Within N12, Ni5CuGa4 [P4/mmm] is found to have a density of states within about 0.2 eV of the Fermi level of 0.454 states/eV per atom.

Within r2SCAN, VNb6TaC4 [P3m1, trigonal] is found to have a volume of 13.7 Å³/atom.

Within r2SCAN, SiC2N4 [Pn-3m] is found to have an onset of strong absorption (10 per μm) of 4.919 eV, a reflectance at 589 nm of 6.650 %, a refractive index at 589 nm of 1.695, an extinction coefficient at 589 nm of 0.000, a refractive index at 193 nm of 1.670 and an extinction coefficient at 193 nm of 1.277.

α-cristobalite-like carbon dioxide was studied in WC, where its hole mass (harmonic mean over directions) equals 1.412 m_e.

Within r2SCAN, CrIrAl2O8 [Cmmm, orthorhombic] (in the Sc2IrCrO8 lattice) is found to have a density of states within about 0.4 eV of the Fermi level of 0.380 states/eV per atom, a spin polarisation near the Fermi level of 43.19 % and a largest spin moment on one atom of 2.244 μB.

VSn3Se3Te5 [P3m1, trigonal] (in the Mo3VSe3Te5 lattice) was studied in r²SCAN+rVV10, where its density of states within about 0.4 eV of the Fermi level equals 0.553 states/eV per atom, its spin polarisation near the Fermi level equals 1.71 % and its largest spin moment on one atom equals 1.093 μB.

Within r2SCAN, AgNiW2 [Pmm2, orthorhombic] (at 4 gigapascals) is found to have a density of states within about 0.2 eV of the Fermi level of 0.642 states/eV per atom and a mean Fermi velocity of 3.788 10⁵ m/s.

Ir2FeMo [Pmmm, orthorhombic] (in the CrFeIr2 lattice) was studied in r2SCAN, where its Poisson's ratio (Hill average) equals 0.288, its longitudinal speed of sound in a polycrystal equals 5.926 km/s, its transverse speed of sound in a polycrystal equals 3.232 km/s and its elastic Debye temperature equals 451.3 K.

Within PET-OMat-S (machine-learned potential), GaW3C2 [P63/mmc, hexagonal] is found to have a bulk modulus of 223 GPa.

GaZnAg6 [P-6m2, hexagonal] (at 3 gigapascals) was studied in PBEsol, where its computed band gap equals 0.00 eV.

Within rSCAN, Ti3C2Si [P63/mmc] (+2.25% shear strain between [11-20] and [0001]) is found to have a density of states within about 0.4 eV of the Fermi level of 0.301 states/eV per atom.

Ni2Ir2Ge3Si [Pm, monoclinic] was studied in r2SCAN, where its density of states within about 0.2 eV of the Fermi level equals 0.232 states/eV per atom.

ZrCu3NaSe2S2 [Cmm2, orthorhombic] was studied in r²SCAN0+SOC, where its computed smallest direct gap equals 3.856 eV and its median energy of the optical transitions equals 7.725 eV.

GaCo2Nb2As [I-42d, tetragonal] (in the Nb2Co2GaSb lattice) was studied in SCAN, where its computed smallest direct gap equals 0.916 eV.

Within PBEsol, Ti2HfN3 [C2/m, monoclinic] (-0.5% isotropic strain within the (010) plane) is found to have a volume of 10.0 Å³/atom.

Na5CuN2 [I4/mmm] (+1% uniaxial strain along [001]) was studied in MACE-MPA-0 (machine-learned potential), where its energy relative to the unstrained cell equals 0.616 meV/atom and its uniaxial stress, positive in tension equals 0.821 GPa.

Within HSE06, Ag2SrS2 [I41/amd, tetragonal] is found to have a computed smallest direct gap of 3.103 eV and a hole mass (harmonic mean over directions) of 0.527 m_e.

Within r2SCAN, GaCoU [P-62m, hexagonal] (+1.6% isotropic strain within the (0001) plane) (remark: doubtful) is found to have a volume of 16.9 Å³/atom.

BeNaAs [P63/mmc, hexagonal] (-2% isotropic strain within the (10-10) plane) was studied in r2SCAN, where its lowest optical phonon at the zone centre (negative if imaginary) equals 71.97 cm⁻¹, its mean electronic relative permittivity equals 7.137 and its long-wavelength refractive index (mean over directions) equals 2.671.

Within LDA, molybdenum diphosphide [C2/m, monoclinic] (uniaxial [001] strain of -2.4%) is found to have a volume of 14.0 Å³/atom.

manganese aluminum boride MAB phase (uniaxial [001] strain of +2%) was studied in CHGNet 0.3.0 (machine-learned potential), where its volume equals 9.4 Å³/atom. When unstrained Mn2AlB2 (Cmmm) is measured, the volume is 9.35 Å³/atom (diffraction).

C18H16N4O2 [P-1, triclinic] (at 6 gigapascals) was studied in optB86b-vdW, where its mean electron effective mass equals 3.90 m_e.

IrHfSi [P-62m, hexagonal] (in the TiIrSi lattice) was studied in PBEsol, where its density of states within about 0.2 eV of the Fermi level equals 0.459 states/eV per atom.

Within N12, Pt7Cr [I4/mmm, tetragonal] (uniaxial [001] strain of -1.5%) is found to have a computed band gap of 0.00 eV.